ilmenite SnZnO3 by DFT-r2SCAN → volume 11.4 Å³/atom
CuNi in P-6m2 by PET-OMat-S (machine-learned potential) → volume 11.2 Å³/atom
TlMoCs2F6 in Fm-3m by DFT-r2SCAN → volume 20.8 Å³/atom [experiment: volume 20.72 Å³/atom (diffraction)]
YLaGeI2 in R3m by PET-OMAD-S+D3(BJ) (machine-learned potential) → volume 31.4 Å³/atom
Hg2CdS3 in Cmc2_1 by DFT-PBE → volume 26.6 Å³/atom
AuPd in R-3m by DFT-PBE → volume 16.6 Å³/atom
MgZn3Sn2O8 in R-3m by rigid-ion Morse (force field) → volume 11.3 Å³/atom
Ta2RuFePb4O12 in I4/mmm by DFT-PBEsol → volume 12.7 Å³/atom
Al2CS in P3m1 by PET-MAD-S 1.6+D3(BJ) (machine-learned potential) → volume 15.2 Å³/atom
Hf2SrBaO6 in P4/mmm by optB88-vdW → volume 14.4 Å³/atom
NbTiSi2 in Immm by SevenNet-l3i5 (machine-learned potential) → volume 15.5 Å³/atom
SnTiSr2O6 in P4/mmm by DFT-PBE → volume 13.1 Å³/atom
Pr in P6_3/mmc by r²SCAN+rVV10 (remark: doubtful) → volume 36.9 Å³/atom [experiment: Pr (Fm-3m): volume 34.37 Å³/atom (diffraction)]
GaTi2 in P6_3/mmc by DFT-PBEsol → volume 15.6 Å³/atom [experiment: volume 16.15 Å³/atom (diffraction)]
ZnCd3Te2S2 in Cmm2 by PBEsol+U → volume 27.8 Å³/atom
NbTi3N4 in R-3m by PET-OMat-S (machine-learned potential) → volume 10.0 Å³/atom
ordered PtGe0.5Si0.5 in Pmma by DFT-PBE → volume 15.6 Å³/atom
ordered InTe0.5S0.5 in Pmn2_1 by DFT-PBEsol → volume 26.9 Å³/atom
AlGa2InO6 in Cm by SevenNet-0 (machine-learned potential) → volume 11.5 Å³/atom
SnSSe in Pm by SevenNet-l3i5+D3(BJ) (machine-learned potential) → volume 24.5 Å³/atom
AlH3 in Fd-3m by PBE+D3 → volume 11.4 Å³/atom [experiment: AlH3 (Pnnm): volume 9.52 Å³/atom (293 K, diffraction)]
beta-Si3N4 by DFT-PBE → volume 10.7 Å³/atom [experiment: volume 10.39 Å³/atom (150 K, diffraction)]
Cu2Pt in P2_1/m by DFT-r2SCAN → volume 13.0 Å³/atom
Al5GaSb5As in Pmm2 by PET-MAD-S 1.6 (machine-learned potential) → volume 28.3 Å³/atom
Pb3SnO4 in I4mm by rVV10 → volume 20.2 Å³/atom
Pb3S2Se in I4/mmm by DFT-PBEsol → volume 26.5 Å³/atom
Cs2ZrI6 in Fm-3m by DFT-PBEsol → volume 42.7 Å³/atom
ordered InP0.25As0.75 in Amm2 by SevenNet-l3i5 (machine-learned potential) → volume 28.9 Å³/atom
ordered Sn0.75Si0.25O2 in Pmmm by rigid-ion Morse (force field) → volume 11.1 Å³/atom
RhGe in P63mc by DFT-PBE → volume 20.7 Å³/atom [experiment: RhGe (Pnma): volume 15.01 Å³/atom (diffraction)]
SnF4 in I4/mmm by PBE+D3(BJ) → volume 13.8 Å³/atom [experiment: volume 13.01 Å³/atom (diffraction)]
ordered Al1.5Ga0.5O3 in Cm by DFT-PBE → volume 9.9 Å³/atom